GGA-PBE run on Cd1 Mn1 O2 (#166), -1.2% biaxial strain parallel to (0001) finished: mean atomic volume = 12 Å³/atom
GGA-PBEsol run on B4 Fe2 W1 (#71) finished: mean atomic volume = 8 Å³/atom
GGA-PBEsol run on Au2 Li1 (#164), +1.2% biaxial strain parallel to (0001) finished: mean atomic volume = 16 Å³/atom
r²SCAN run on Ge1 Ni3 Si2 (#6), under uniaxial strain of -2% in the [001] direction finished: mean atomic volume = 12 Å³/atom
GGA-PBE run on Mo1 Nb1 O5 (#38), under uniaxial strain of -1% in the [001] direction finished: mean atomic volume = 14 Å³/atom
rigid-ion Morse (force field) run on O3 Sn1 Zn1 (#12) finished: mean atomic volume = 12 Å³/atom
SevenNet-l3i5 (machine-learned potential) run on PtNi3Ge2Si2 (P4mm) finished: mean atomic volume = 13 Å³/atom
GGA-PBE run on rock salt CrN, under uniaxial strain of -2% in the [111] direction (remark: not the ground state) finished: mean atomic volume = 9 Å³/atom; vs expt.: unstrained CrN (Fm-3m): volume = 8.92 Å³/atom (diffraction)
MACE-MPA-0 (machine-learned potential) run on 24R-SiC, +3.6% biaxial strain parallel to (0001) finished: mean atomic volume = 11 Å³/atom; vs expt.: unstrained SiC (24-layer polytype, R3m): volume = 10.37 Å³/atom (diffraction)
PET-OMAD-S (machine-learned potential) run on Al1 Zr3 (#223) finished: mean atomic volume = 21 Å³/atom; vs expt.: Al1 Zr3 (Pm-3m): volume = 21.18 Å³/atom (diffraction)
GGA-PBEsol run on Al1 Mn2 Ta1 (#225) finished: mean atomic volume = 13 Å³/atom
r²SCAN run on Cl7 Ga4 (#166), at a pressure of 4 GPa finished: mean atomic volume = 23 Å³/atom